Computed values

GGA-PBEsol gives Ni2Cu7Sn3 (P3m1) a cell parameter a of 4.230 Å, a lattice constant c of 10.44 Å, a mass per unit volume of 9.429 g cm⁻³ and a mean nearest-neighbor separation of 2.564 Å.
r²SCAN gives orthorhombic Ba3Ga2Ge2 (Immm, No. 71) (biaxially strained by +1.2% in the (001) plane) a cell parameter a of 4.388 Å, a length of lattice vector b of 5.147 Å, a lattice constant c of 19.64 Å, a mass per unit volume of 5.215 g cm⁻³, a mean nearest-neighbor separation of 2.957 Å and a minimum first-shell distance around Ge of 2.608 Å.
HSE predicts that tetragonal Li2SrGeSe4 (I-42m, No. 121) (P = 1.5 GPa) has a cell parameter a of 6.831 Å, a lattice constant c of 7.975 Å, a mass per unit volume of 4.373 g cm⁻³, a mean nearest-neighbor separation of 2.501 Å, a minimum first-shell distance around Sr of 3.200 Å and a longest Sr–neighbour distance in the first coordination sphere of 3.275 Å.
HSE06+D3 gives triclinic HfZr2S5Te (P1, No. 1) a cell parameter a of 6.400 Å, a length of lattice vector b of 6.401 Å, a lattice constant c of 7.320 Å, a mass per unit volume of 4.802 g cm⁻³, a mean nearest-neighbor separation of 2.575 Å and a minimum first-shell distance around Hf of 2.525 Å.
r2SCAN+D3(BJ) predicts that monoclinic C2CuN2Se2 (C2/m, No. 12) (P = 1 GPa) has a cell parameter a of 11.82 Å, a length of lattice vector b of 3.500 Å, a lattice constant c of 5.759 Å, a mass per unit volume of 3.828 g cm⁻³, a mean nearest-neighbor separation of 1.534 Å and a minimum first-shell distance around N of 1.161 Å.
r²SCAN predicts that hexagonal RhPdAs (P-62m, No. 189) (+2% [0001] uniaxial strain) has a cell parameter a of 6.407 Å, a lattice constant c of 3.797 Å, a mass per unit volume of 10.49 g cm⁻³, a mean nearest-neighbor separation of 2.460 Å, a minimum first-shell distance around As of 2.392 Å and a longest As–neighbour distance in the first coordination sphere of 2.731 Å.
r²SCAN predicts that orthorhombic ZrNbCN (Pmma, No. 51) (biaxially strained by -0.5% in the (001) plane) has a cell parameter a of 5.400 Å, a length of lattice vector b of 3.116 Å, a lattice constant c of 5.508 Å, a mass per unit volume of 7.530 g cm⁻³, a mean nearest-neighbor separation of 2.242 Å and a minimum first-shell distance around C of 2.243 Å.
r2SCAN+rVV10 gives monoclinic NbWSe5 (P2_1/m, No. 11) a cell parameter a of 9.456 Å, a length of lattice vector b of 3.446 Å, a lattice constant c of 10.25 Å, a mass per unit volume of 7.239 g cm⁻³, a mean nearest-neighbor separation of 2.510 Å and a lattice angle β of the conventional cell of 112.7 deg.
r²SCAN predicts that Ga6NP4As (P3m1) (at 7.5 GPa) has a cell parameter a of 3.683 Å, a lattice constant c of 18.21 Å, a mass per unit volume of 4.899 g cm⁻³, a mean nearest-neighbor separation of 2.217 Å, a minimum first-shell distance around Ga of 1.935 Å and a longest Ga–neighbour distance in the first coordination sphere of 2.383 Å.
r²SCAN gives Sn4SSe3 (C2/m) (-0.8% uniaxial strain along [001]) a cell parameter a of 14.02 Å, a length of lattice vector b of 4.230 Å, a lattice constant c of 7.246 Å, a mass per unit volume of 5.832 g cm⁻³, a mean nearest-neighbor separation of 2.952 Å and a minimum first-shell distance around Sn of 2.929 Å.
r2SCAN+D3(BJ) predicts that trigonal ordered ZrS0.5Se1.25Te0.25 (P3m1, No. 156) (biaxially strained by -1.5% in the (0001) plane) has a cell parameter a of 3.720 Å, a lattice constant c of 24.88 Å, a mass per unit volume of 5.300 g cm⁻³, a mean nearest-neighbor separation of 2.653 Å, a minimum first-shell distance around Se of 2.648 Å and a longest Se–neighbour distance in the first coordination sphere of 2.692 Å.
r²SCAN predicts that orthorhombic CrIr3Ru2 (Amm2, No. 38) (-1% [010] uniaxial strain) has a cell parameter a of 4.287 Å, a length of lattice vector b of 2.678 Å, a lattice constant c of 14.09 Å, a mass per unit volume of 17.06 g cm⁻³, a mean nearest-neighbor separation of 2.632 Å and a minimum first-shell distance around Ru of 2.614 Å.
r²SCAN predicts that hexagonal Mg3Y3RhAgCu (P-6, No. 174) has a cell parameter a of 7.593 Å, a lattice constant c of 3.938 Å, a mass per unit volume of 5.185 g cm⁻³ and a mean nearest-neighbor separation of 2.813 Å.
When CsPbI3 (Pnma) is measured, a = 10.434, b = 4.79, c = 17.761 Å (293 K, diffraction, on the paper's own axes). HSE predicts that γ-caesium lead iodide (Pnma, No. 62) (biaxially strained by +1.5% in the (001) plane) has a cell parameter a of 10.98 Å, a length of lattice vector b of 4.933 Å, a lattice constant c of 17.86 Å, a mass per unit volume of 4.950 g cm⁻³, a mean nearest-neighbor separation of 3.350 Å and a minimum first-shell distance around Cs of 3.997 Å.
r²SCAN predicts that Sc2SbSe (R-3m) (-3.6% biaxial strain in the (11-20) plane) has a cell parameter a of 3.922 Å, a lattice constant c of 19.06 Å, a mass per unit volume of 5.532 g cm⁻³, a mean nearest-neighbor separation of 2.704 Å, a minimum first-shell distance around Se of 2.672 Å and a longest Se–neighbour distance in the first coordination sphere of 2.781 Å.
HSE predicts that Cd2SeTe (P3m1) (+2% biaxial strain in the (11-20) plane) has a cell parameter a of 4.539 Å, a lattice constant c of 29.97 Å, a mass per unit volume of 5.466 g cm⁻³, a mean nearest-neighbor separation of 2.735 Å, a minimum first-shell distance around Se of 2.688 Å and a longest Se–neighbour distance in the first coordination sphere of 2.744 Å.
r²SCAN gives orthorhombic Al2B3As3Sb2 (Imm2, No. 44) (+1% [010] uniaxial strain) a cell parameter a of 3.705 Å, a length of lattice vector b of 3.796 Å, a lattice constant c of 27.47 Å, a mass per unit volume of 4.767 g cm⁻³, a mean nearest-neighbor separation of 2.250 Å and a minimum first-shell distance around Al of 2.417 Å.
r²SCAN predicts that Cr4Fe2AlGa (Pmmn) (-3% biaxial strain in the (010) plane) has a cell parameter a of 2.771 Å, a length of lattice vector b of 3.970 Å, a lattice constant c of 15.86 Å, a mass per unit volume of 7.926 g cm⁻³, a mean nearest-neighbor separation of 2.375 Å and a minimum first-shell distance around Ga of 2.421 Å.
HSE predicts that Pb3SnS2Se2 (Pmm2) (+0.5% uniaxial strain along [100]) has a cell parameter a of 4.273 Å, a length of lattice vector b of 6.047 Å, a lattice constant c of 8.567 Å, a mass per unit volume of 7.218 g cm⁻³, a mean nearest-neighbor separation of 2.933 Å and a minimum first-shell distance around Pb of 2.950 Å.
When V2O5 (α, Pmmn) is measured, the density is 3.4 g/cm³. r²SCAN predicts that orthorhombic vanadia (V2O5) (Pnma, No. 62) has a cell parameter a of 9.969 Å, a length of lattice vector b of 3.568 Å, a lattice constant c of 10.00 Å, a mass per unit volume of 3.396 g cm⁻³ and a mean nearest-neighbor separation of 1.697 Å.
r²SCAN gives tetragonal Y5Cu4Ga (P4/mmm, No. 123) (+1.2% [001] uniaxial strain) a cell parameter a of 3.472 Å, a lattice constant c of 17.67 Å, a mass per unit volume of 5.991 g cm⁻³, a mean nearest-neighbor separation of 3.015 Å, a minimum first-shell distance around Cu of 3.002 Å and a longest Cu–neighbour distance in the first coordination sphere of 3.019 Å.
When C16H22O8 (P-1) is measured, a = 7.752, b = 9.354, c = 6.814 Å (293 K, X-ray diffraction, on the paper's own axes). r2SCAN+D3(BJ) gives triclinic C16H22O8 (P-1, No. 2) (P = 1 GPa) (remark: doubtful: two programs disagree under rVV10) a cell parameter a of 6.387 Å and a ΔV/V of -6.073 %.
r²SCAN gives Ta5Nb3N8 (Amm2) a cell parameter a of 5.611 Å, a length of lattice vector b of 5.913 Å, a lattice constant c of 10.24 Å, a mass per unit volume of 12.66 g cm⁻³ and a mean nearest-neighbor separation of 2.202 Å.
r²SCAN gives tetragonal BaTi2ZrO6 (P4/mmm, No. 123) a cell parameter a of 3.935 Å, a lattice constant c of 7.707 Å, a mass per unit volume of 5.850 g cm⁻³ and a mean nearest-neighbor separation of 2.081 Å.
In experiments on ZrCuSiP (P4/nmm), a = 3.567, c = 9.446 Å. r²SCAN gives ZrCuSiP (P4/nmm) a cell parameter a of 3.578 Å, a lattice constant c of 9.510 Å, a mass per unit volume of 5.834 g cm⁻³ and a mean nearest-neighbor separation of 2.513 Å.
Measurements on C28H26N4S4 (P-1) find a = 5.27, b = 7.28, c = 18.461 Å (single crystal, 133 K, single-crystal X-ray diffraction, on the paper's own axes). r2SCAN+D3(BJ) predicts that triclinic C28H26N4S4 (P-1, No. 2) has a cell parameter a of 5.251 Å, a lattice constant c of 18.09 Å, a mass per unit volume of 1.443 g cm⁻³, a mean nearest-neighbor separation of 1.199 Å, a minimum first-shell distance around S of 1.725 Å and a longest S–neighbour distance in the first coordination sphere of 1.753 Å.
r²SCAN predicts that ZrNbSiGe (Pmmm) (+1% biaxial strain in the (100) plane) has a cell parameter a of 3.733 Å, a length of lattice vector b of 3.862 Å, a lattice constant c of 4.902 Å, a mass per unit volume of 6.693 g cm⁻³, a mean nearest-neighbor separation of 2.686 Å and a minimum first-shell distance around Si of 2.686 Å.
r2SCAN+D3(BJ) predicts that trigonal Hf2ZrNbS8 (P3m1, No. 156) (P = 4 GPa) has a cell parameter a of 3.519 Å, a lattice constant c of 22.22 Å, a mass per unit volume of 5.560 g cm⁻³, a mean nearest-neighbor separation of 2.505 Å, a minimum first-shell distance around Zr of 2.522 Å and a longest Zr–neighbour distance in the first coordination sphere of 2.523 Å.
r²SCAN gives trigonal Ba2Ag6In (P-3m1, No. 164) a cell parameter a of 6.406 Å, a lattice constant c of 6.320 Å, a mass per unit volume of 7.664 g cm⁻³ and a mean nearest-neighbor separation of 2.986 Å.
r²SCAN predicts that ScWMo4 (C2/m) (-1% uniaxial strain along [001]) has a cell parameter a of 10.20 Å, a length of lattice vector b of 3.183 Å, a lattice constant c of 6.318 Å, a mass per unit volume of 10.44 g cm⁻³, a mean nearest-neighbor separation of 2.711 Å and a minimum first-shell distance around W of 2.777 Å.
r²SCAN predicts that orthorhombic Ta5Nb4 (Fmmm, No. 69) has a cell parameter a of 4.669 Å, a length of lattice vector b of 9.919 Å, a lattice constant c of 14.02 Å, a mass per unit volume of 13.05 g cm⁻³, a mean nearest-neighbor separation of 2.844 Å and a minimum first-shell distance around Ta of 2.844 Å.
Experimentally, S (Pnnm) has a = 4.725, b = 9.104, c = 14.532 Å (diffraction, on the paper's own axes). Experimentally, S (cyclododecasulfur (S12), orthorhombic, Pnnm) at ambient pressure has a density of 2.04 g/cm³ (single crystal). r2SCAN+D3(BJ) gives cyclododecasulfur (sulphur) (P = 3 GPa) a cell parameter a of 4.273 Å, a length of lattice vector b of 8.868 Å, a lattice constant c of 13.81 Å, a mass per unit volume of 2.441 g cm⁻³, a mean nearest-neighbor separation of 2.040 Å and a minimum first-shell distance around S of 2.038 Å.